Simulation summary

LDA run on tantalum vanadium carbide (Ta2VC3) (space group Immm), biaxially strained by +1.5% in the (100) plane, cell otherwise fixed finished: average nearest-neighbor distance ⟨dNN⟩ = 2.155 Å, shortest Ta–neighbor distance in the first coordination shell = 2.165 Å, longest Ta bond length in the first coordination shell = 2.218 Å
PW91 run on Cu2InGaO4 (space group P-3m1) (remark: doubtful: it includes the strain energy of another functional's geometry) finished: formation enthalpy = -1.19 eV/atom
PET-OMat-S+D3(BJ) (machine-learned potential) run on LiCaSb (space group P4/nmm), +3% biaxial strain in the (001) plane, other dimensions held finished: lowest Γ-point phonon frequency excluding acoustic modes (imaginary reported as negative) = 81.13 cm^-1
PBEsol run on In2SbAs (space group P-4m2), P-4m2 order with 67% unlike pairs (remark: doubtful: it includes the strain energy of another functional's geometry) finished: energy per atom referenced to the Pmm2 atomic arrangement = 2.432 meV atom⁻¹
PBEsol run on Fe-Co-Ni compound Fe4Co5Ni (space group P4/mmm), -1.5% uniaxial strain parallel to [100] finished: electronic density of states near the Fermi level (within about 0.2 eV) = 0.874 states/eV per atom, degree of spin polarisation around EF = -65.97 %, highest spin moment of any atom = 2.676 Bohr magnetons, strain-induced change in total energy = 1.032 meV atom⁻¹, uniaxial stress (tension positive) = -2.151 GPa
PBEsol run on copper bismuth selenide (CuBiSe2) (space group R3m) finished: electronic density of states near the Fermi level (within about 0.2 eV) = 0.418 states/eV per atom, Fermi velocity averaged over the Fermi surface = 4.217 10⁵ m/s
PBEsol run on Fe-Co-Ni compound Fe2Co5Ni (space group P4/mmm) finished: electronic density of states near the Fermi level (within about 0.2 eV) = 1.112 states/eV per atom, degree of spin polarisation around EF = -61.58 %, highest spin moment of any atom = 2.351 Bohr magnetons
rev-vdW-DF2 run on germanium(II) fluoride (GeF2) (space group Pnma) finished: CBM effective mass = 1.00 m_0
GLLB-SC run on 6H-carborundum (space group P6_3mc), uniaxially strained by +1% along [11-20], zero transverse strain finished: theoretical direct gap Eg,dir = 4.407 eV; vs measured: unstrained SiC (3C, F-43m): smallest direct gap 6.0 eV (298 K)
HSE06@PBE run on indium monophosphide (InP), biaxial ε∥ = +0.5%, (001) plane finished: theoretical direct gap Eg,dir = 1.042 eV; vs measured: unstrained InP (sphalerite, F-43m): band gap 1.35 eV (at Γ)
r²SCAN run on defect chalcopyrite cadmium gallium sulfide (space group I-4) finished: volume = 22.9 Å³/atom; vs measured: volume 22.37 Å³/atom (diffraction)
MACE-MPA-0 (machine-learned potential) run on red copper oxide (Cu2O) (space group Pn-3m), +1.5% uniaxial strain parallel to [110] finished: lowest Γ-point phonon frequency excluding acoustic modes (imaginary reported as negative) = 55.21 cm^-1
RPBE run on barium molybdenum antimonide (BaMoSb2) (space group I4/mmm) (remark: doubtful) finished: electronic density of states near the Fermi level (within about 0.2 eV) = 0.581 states/eV per atom
r²SCAN run on indium gallium aluminum arsenide (InGa3Al2As6) (space group P3m1) finished: volume = 23.7 Å³/atom
PBE run on AlGaP2 (space group P-4m2) finished: volume = 20.9 Å³/atom
PBE run on BaCaAu2Si2 (space group Pmm2), -1.5% uniaxial strain along [001] finished: electronic density of states near the Fermi level (within about 0.2 eV) = 0.542 states/eV per atom
PBE run on Co5Cu (space group P-3m1), +0.8% biaxial strain in the (0001) plane finished: net spin moment = 1.37 μB per atom
PBE run on ordered Sn0.4Ge0.6 (space group R-3m), biaxial ε∥ = -1.6%, (0001) plane finished: electronic density of states near the Fermi level (within about 0.2 eV) = 0.067 states/eV per atom, strain-induced change in total energy = 5.624 meV atom⁻¹, average in-plane stress (σxx + σyy)/2 (tensile > 0) = -1.888 GPa
PBEsol run on ScNiBi (space group F-43m), on the lattice of YNiBi finished: Hill-averaged shear modulus GH = 43.98 GPa, E_VRH = 105.9 GPa, elastic constant C11 = 122.1 GPa, elastic constant C12 = 28.32 GPa, elastic constant C44 = 42.14 GPa
PBEsol run on YCd3 (space group Fm-3m), at 1 GPa (remark: without LO-TO splitting) finished: highest phonon wavenumber at q = 0 (without LO–TO splitting) = 166 cm^-1
PBEsol run on Fe-Mn compound Fe2Mn (space group P-3m1) (remark: not the ground state) finished: density ρ = 9.104 g/cc, average nearest-neighbor distance ⟨dNN⟩ = 2.423 Å, unit-cell parameter a = 2.426 Å, c = 5.963 Å, mean distance between the manganese site and the 12 closest atoms = 2.425 Å
SevenNet-0 (machine-learned potential) run on hafnium zirconium nitride (HfZr2N3) (space group C2/m) finished: lowest Γ-point phonon frequency excluding acoustic modes (imaginary reported as negative) = 88.51 cm^-1
PBEsol+SOC run on ordered Hf0.5Zr0.5N (space group P4/mmm), -1% uniaxial strain parallel to [100] finished: electronic density of states near the Fermi level (within about 0.2 eV) = 0.308 states/eV per atom, Fermi velocity averaged over the Fermi surface = 9.996 10⁵ m/s
PBE run on Ti-Nb-Co compound TiNbCo6 (space group P4/mmm), +2% uniaxial strain parallel to [001] finished: electronic density of states near the Fermi level (within about 0.2 eV) = 1.056 states/eV per atom